Calculated properties

According to r²SCAN, F5KN (#2) has a formation energy of -1.2 eV/atom.
At the r²SCAN level, the barium gadolinium chloride BaGdCl5 (#15) shows a formation energy of -2.8 eV/atom.
According to r²SCAN, the tungsten palladium silicide WPd72Si23 (#1) has a formation energy of -0.6 eV/atom.
According to r2SCAN+rVV10, Ag8CrS8Sn3Te4 (#42) has a formation energy of -0.2 eV/atom.
According to r²SCAN, NSi3Zr5 (#193) has a formation energy of -1.2 eV/atom.
At the rev-vdW-DF2 level, Sn15CH64 (#1) shows a formation energy of 0.2 eV/atom.
At the r2SCAN+U level, the chromium oxide Cr2O3 (#167) shows a formation energy of -2.4 eV/atom. Experiment gives it a formation enthalpy of -1140 kJ/mol (trigonal, 298 K).
At the r2SCAN+rVV10 level, the neptunium arsenide NpAs2 (#129) shows a formation energy of -0.9 eV/atom.
According to r²SCAN, Rh2Sb (Pnma) has a formation energy of -0.4 eV/atom.
At the vdW-DF-cx level, Ta2Se (P-3m1) shows a formation energy of -0.2 eV/atom.
At the r2SCAN+rVV10 level, Ca2Bi2Se5 (P-3m1) shows a formation energy of -1.3 eV/atom.
According to r²SCAN, intermetallic HfPd4In3 (#139) has a formation energy of -0.7 eV/atom.
According to r2SCAN+rVV10, Na3InCl6 (P-31c) has a formation energy of -1.9 eV/atom.
According to r²SCAN, LaLu15Zr16O56 (C2) has a formation energy of -3.7 eV/atom.
At the r²SCAN level, B2 FeV shows a formation energy of -0.1 eV/atom.
At the r2SCAN+rVV10 level, ordered Ga0.8Al0.2Sb (#160) shows a formation energy of -0.2 eV/atom.
At the r2SCAN+rVV10 level, the cesium gold chloride Cs4AuCl (#10) shows a formation energy of -0.8 eV/atom.
At the r2SCAN+U level, LiNbO3-type NiO3Ti shows a formation energy of -2.5 eV/atom. In experiments on NiO3Ti (R-3), the formation enthalpy is -1202 kJ/mol (298 K, Kubaschewski's thermochemical tables).
At the r²SCAN level, MgPd5Si (P4/mmm) shows a formation energy of -0.6 eV/atom.
At the r2SCAN+rVV10 level, C40 CrSi2 (#180) shows a formation energy of -0.3 eV/atom. When it is measured, the formation enthalpy is -77.3 kJ/mol (298 K).
At the r2SCAN+rVV10 level, the lead zirconium sulfide PbZr4S8 (#166) shows a formation energy of -1.6 eV/atom.
At the HSE level, Ba3Ta5O15 (P4/mbm) shows a formation energy of -3.1 eV/atom.
According to r²SCAN, Cu16Fe7MgSe32Sn8 (#121) has a formation energy of -0.4 eV/atom.
At the r²SCAN level, the tantalum molybdenum carbide Ta2Mo2C3 (#166) shows a formation energy of -0.4 eV/atom.
According to HSE06+D3, CuAu-ordered GaSb0.5As0.5 (#115) has a formation energy of -0.3 eV/atom.
According to r²SCAN, CuLaOSb (#129) has a formation energy of -1.8 eV/atom.
At the r²SCAN level, intermetallic Ti2NbPd (#225) shows a formation energy of -0.2 eV/atom.
According to r2SCAN+rVV10, the yttrium indium telluride YInTe3 (#40) has a formation energy of -1.0 eV/atom.
According to r2SCAN+U+rVV10, CrInO6Te (#163) has a formation energy of -1.8 eV/atom.
At the r²SCAN level, ordered Ta0.5Nb0.5 (#65) shows a formation energy of 0.0 eV/atom.
At the DFT-LDA level, Ti3ON (R3c) shows a formation energy of -2.1 eV/atom.
At the r2SCAN+U level, the manganese tin oxide Mn2Sn3O8 (#186) shows a formation energy of -1.9 eV/atom.